DFT results

## La2Zr2Se7 (space group Fd-3m)
M05 results
computed band gap: 2.6 eV

## AgCuHgGeTe4 (space group I-4, No. 82), +1.6% uniaxial strain along [110]
HSE results
computed band gap: 0.2 eV

## Pd7Cu (space group I4/mmm, No. 139), on the lattice of Ag7Cu
rev-vdW-DF2 results
computed band gap: 0.0 eV

## AlSe2 (space group P1, No. 1)
rev-vdW-DF2 results
computed band gap: 1.0 eV

## Y6WO12 (space group R-3, No. 148), -1% uniaxial strain along [0001]
TASK results
computed band gap: 4.0 eV

## SnS2 (space group P-6m2, No. 187)
r²SCANh results
computed band gap: 1.3 eV
observed: SnS2 (CdI2 type, berndtite, P-3m1): band gap 2.2 eV

## C5H5NO3 (space group Pnma)
r²SCAN+D3(BJ) results
computed band gap: 4.2 eV

## U3O8 (space group P-62m, No. 189)
rVV10+U results
remark: doubtful
computed band gap: 0.0 eV
observed: U3O8 (Amm2): band gap 1.89 eV (film, UV-vis spectroscopy)

## Ca2MgNi4Al3 (space group P-4m2), -0.8% uniaxial strain along [001]
GGA-PBEsol results
computed band gap: 0.0 eV

## Mg2Nb2O7 (space group C2/m, No. 12)
SOGGA results
computed band gap: 3.4 eV

## As4SnS8 (space group F-43m), at 4.5 GPa
DD-r²SCANH results
computed band gap: 1.4 eV

## Au9CuNi2 (space group Cmmm), on the lattice of Au9CuAg2
HSE results
computed band gap: 0.0 eV